Computed values

When Ag2SiSe3 (Cmc21) is calculated with HSE, the theoretical band gap E$_g$ is 1.57 eV. We ran PBEsol+SOC on orthorhombic Nb-Ir-Cu-Pt compound NbIrCuPt (Pmmm) (remark: doubtful: it includes the strain energy of another functional's geometry) and found that its formation enthalpy is -0.32 eV per atom. We ran HSE on rhombohedral niobium tungsten boride NbW$_2$B$_6$ (R$\bar{3}$m) and found that its V/N is 8.8 Å^3/atom. We ran GGA-PBEsol on MgYScPt2 (I-4m2) and found that its V/N is 20.3 Å^3/atom. We ran r²SCAN on hexagonal C$_2$GeInTi$_4$ (P$\bar{6}$m2) and found that its electron-phonon resistivity at 300 K is 20.4 μΩ-cm. When triclinic bismuth oxide Bi$_4$O$_7$ (P$\bar{1}$) (ε$_{biax}$ = -3% in the (100) plane) is calculated with HSE, the theoretical band gap E$_g$ is 2.08 eV. In experiments on unstrained Bi4O7 (P-1), the band gap is 1.89 eV (optical gap quoted from earlier work). When orthorhombic Mg$_2$PdPtSi$_4$Sr$_2$ (C222) is calculated with r²SCAN, the lowest zone-centre optic mode frequency (negative when imaginary) is 78.68 cm-1. When tetragonal Hf-Zr-Cu compound HfZrCu (P4/mmm) is calculated with PET-OMat-S (machine-learned potential), the incompressibility is 108 GPa. When tetragonal Pt-Nb-W compound Pt$_4$NbW$_3$ (I4/mmm) is calculated with DFT-LDA (remark: doubtful), the N(E) within ~0.2 eV of E$_F$ is 0.709 states/eV per atom. We ran TPSS on tetragonal calcium copper zinc boride CaCu$_2$Zn$_2$B (P4/mmm) and found that its N(E) within ~0.2 eV of E$_F$ is 0.267 states/eV per atom. When magnesite (magnesium carbonate) (R$\bar{3}$c) (ε$_{biax}$ = -1.5% in the (0001) plane) is calculated with GGA-PBEsol, the out-of-plane strain ε$_⊥$ for the (0001) orientation is 1.259 %. When orthorhombic cesium silver tantalum selenide Cs$_2$AgTaSe$_4$ (Fddd) (uniaxially strained by -1% along [010]) is calculated with optPBE-vdW, the V/N is 36.2 Å^3/atom. When Ta2ZrN3 (P-62c) is calculated with GGA-PBEsol, the electron-phonon resistivity at 300 K is 23.2 μΩ-cm. We ran GGA-PBEsol on tetragonal Ti-Ta-Rh compound Ti$_4$TaRh$_3$ (P4/mmm) and found that its formation enthalpy is -0.59 eV per atom. We ran HSE on orthorhombic zirconium tungsten boride ZrWB$_4$ (Immm) and found that its lowest zone-centre optic mode frequency (negative when imaginary) is 147.5 cm-1. We ran HSE06+BSE on MgTiO3 (Cmcm) and found that its ground-state direct-exciton binding energy is 0.558 eV and its n at 589 nm including e–h interaction is 2.406. As measured, MgTiO3 (geikielite (hexagonal), R-3) has a refractive index of 2.19 (mean index).